DFT results

Calculations on Cr2 P4 Ta1 W1 (space group No. 38) with r2SCAN yield a lattice constant a of 3.164 Å, a lattice constant b of 6.261 Å, a lattice constant c of 11.06 Å, a density of 8.980 g/cm³, a mean distance to the nearest neighbour of 2.375 Å and a shortest distance from P to its first shell of neighbours of 2.339 Å.
Calculations on Fe4 Li3 O8 Sb1 (space group No. 12) with PBE+U yield a largest spin moment on one atom of 3.720 μB.
With rigid-ion Morse (force field), we obtain for ilmenite-type MgSnO3 (space group No. 148) (-1% biaxial strain in the (0001) plane) a volume of 11.3 Å³ per atom.
With HSE06, we obtain for S4 Sb1 Ta1 (space group No. 187) a theoretical band gap of 0.00 eV.
With PBEsol, we obtain for GeMgO2 (space group P21/m) a volume of 13.4 Å³ per atom.
With PBEsol, we obtain for C3 Si2 Sn1 (space group No. 36) a bulk modulus of 191 GPa.
Calculations on Ga1 In2 P3 (space group No. 119) with PBE yield a volume of 24.5 Å³ per atom.
With WC, we obtain for TiCr2Ga6 (space group C222) a net magnetic moment of 0.54 μB per atom.
Calculations on La2O3 (space group P-3m1) with PBE yield a lowest optical phonon at the zone centre (negative if imaginary) of 96.91 cm⁻¹.
With PET-OMat-S (machine-learned potential), we obtain for ordered InP0.5Sb0.5 (space group No. 115) a formation energy of -0.13 eV per atom.
With PBEsol, we obtain for ordered InP0.5As0.5 (space group No. 115) (+0.8% biaxial strain in the (110) plane) a volume of 26.8 Å³ per atom.
Calculations on Cr2 Mo1 O9 (space group No. 123) with PBEsol yield a volume of 12.3 Å³ per atom.
Calculations on ordered Mg0.75Zn0.25S (space group No. 65) with PBEsol yield a lowest optical phonon at the zone centre (negative if imaginary) of 84.00 cm⁻¹.
Calculations on Al1 Nb1 O4 (space group No. 65) (+1% uniaxial strain along [001]) with LDA yield a volume of 10.1 Å³ per atom.
Calculations on pyrochlore Cd2Sb2O7 (+1% uniaxial strain along [001]) with PBEsol (remark: doubtful: the differences between the cells may be largely numerical noise or rounding) yield a hole mass (harmonic mean over directions) of 2.752 m_e.
Calculations on Li2 Mn1 N2 (space group No. 164) (-1.5% uniaxial strain along [1-100]) with PBEsol yield a net magnetic moment of 0.60 μB per atom.
Calculations on Al1 I3 O9 (space group No. 173) with LDA yield a volume of 12.8 Å³ per atom.
Calculations on B2 Co1 Fe1 (space group No. 38) (-2% uniaxial strain along [100]) with PBE yield a volume of 7.8 Å³ per atom.
Calculations on Mg1 O1 (at 20 GPa) with r2SCAN yield a theoretical band gap of 6.75 eV. In the lab, Mg1 O1 (Fm-3m) at ambient pressure shows a band gap of 7.8 eV (direct).
Calculations on HfSnO4 (space group P-4m2) with HSE06@PBE yield a theoretical band gap of 3.17 eV.
With r2SCAN, we obtain for Ba2 O6 Ti1 Zr1 (space group No. 123) (on the lattice of Ba2HfZrO6) a theoretical smallest direct gap of 2.287 eV.
With PBE, we obtain for zinc-blende GaN (space group F-43m) a bulk modulus of 171 GPa. When GaN (P63mc) is measured, the bulk modulus is 204 GPa (300 K).
Calculations on ordered Hf0.5Ti0.5N (space group No. 123) with vdW-DF-cx yield a density of states within about 0.2 eV of the Fermi level of 0.405 states/eV per atom and a mean Fermi velocity of 7.419 10⁵ m/s.
With r2SCAN, we obtain for Ba2FeSi2O7 (space group P-421m) a net magnetic moment of 0.00 μB per atom. When it is measured, the saturation moment per atom is 0.3217 μB (tetragonal melilite, single crystal, 0.6 K, pulsed-field magnetization).